DFT results

Within DFT-LDA, the Cu-Au-Sn compound CuAuSn (P4/nmm) is found to have an average volume per atom of 18.5 A^3/atom.
Within PET-OMat-S (machine-learned potential), the Sc-Mn-Ni-Au compound Sc2MnNiAu8 (I4/mmm) (remark: without LO-TO splitting) is found to have a highest optical phonon frequency at Γ of 240 cm⁻¹.
Within DFT (r2SCAN), Sc2GeSb (R-3m) (keeping the Sc2SnSb lattice) (remark: without LO-TO splitting) is found to have a highest optical phonon frequency at Γ of 210 cm⁻¹.
Within vdW-DF-cx, LiAgAl2S4 (I-4) is found to have a directional harmonic mean hole mass ⟨1/mh*⟩⁻¹ of 1.506 m_e.
the Cd-Pt-Ni-Pb compound CdPtNiPb (F-43m) was studied in r2SCAN-L, where its computed Eg equals 0.00 eV.
the Fe-Pd-Al compound FePd2Al3 (P-3m1) was studied in DFT (PBEsol) (remark: not the ground state), where its formation energy referenced to the Pm-3m phases of FeAl and PdAl equals 40.93 meV/atom, its Poisson's ratio (Hill) equals 0.318, its longitudinal sound speed in the polycrystalline material equals 5.858 km s⁻¹, its polycrystalline transverse sound velocity equals 3.024 km s⁻¹ and its Debye temperature from elastic wave velocities equals 425.6 K.
As2Se3 (C2/m) was studied in r2SCAN+D3(BJ), where its computed Eg equals 0.76 eV. In experiments on As2Se3 (amorphous), the optical gap is 1.76 eV (300 K, liquid quenched).
Within DFT (r2SCAN), the La-Ag-Ni-Al compound La2Ag3NiAl2 (P3m1) is found to have an ab-plane electron-phonon resistivity at 300 K of 32.58 μΩ cm, a phonon-induced electrical resistivity in the c direction at 300 K of 159.5 μΩ cm, an electron-phonon coupling constant λ of 0.614 and an electron mean free path (EMFP) at 300 K of 4.408 nm.
tetragonal PbTiO3 (biaxially strained by +3% in the (110) plane) was studied in MACE-MPA-0 (machine-learned potential) (remark: doubtful: it relaxed to a cell whose proportions differ from the given one's by over 8%), where its average volume per atom equals 15.1 A^3/atom. As measured, unstrained PbTiO3 (P4mm) has a volume of 12.67 Å³/atom (158 K, diffraction).
Within HSE12+SOC, MgLa2GeO6 (R-3) (+3% uniaxial strain along [11-20]) is found to have a computed Eg of 6.35 eV.
In2AlSb3 (indium aluminum antimonide) (Cm) was studied in MACE-MPA-0 (machine-learned potential), where its E_form equals -0.13 eV/atom.
Within DFT (PBEsol), the Sr-Mg-Al compound Sr2MgAl (P4mm) is found to have a Fermi-surface average of vF of 3.656 10⁵ m/s.
Within DFT (PBEsol), MgAu2Al (P4/mmm) is found to have a Debye temperature from elastic wave velocities of 220.9 K.
Within DFT (PBEsol), the W-Nb compound W3Nb (Pmm2) is found to have a Hill shear modulus of 97.06 GPa, a VRH-averaged elastic modulus E of 260.8 GPa, a Poisson's ratio (Hill) of 0.344, a longitudinal sound speed in the polycrystalline material of 4.994 km s⁻¹, a polycrystalline transverse sound velocity of 2.438 km s⁻¹ and a Debye temperature from elastic wave velocities of 321.0 K.
SrSnF6 (R-3) was studied in hybrid DFT (HSE06), where its computed minimum direct energy gap equals 8.095 eV, its Hill shear modulus equals 18.87 GPa, its VRH-averaged elastic modulus E equals 49.70 GPa, its C11 equals 71.08 GPa, its C12 equals 22.97 GPa and its C13 equals 40.98 GPa.
K2CdThTe4 (potassium cadmium thorium telluride) (P2/m) was studied in DFT (PBEsol) (remark: without LO-TO splitting), where its highest optical phonon frequency at Γ equals 147 cm⁻¹.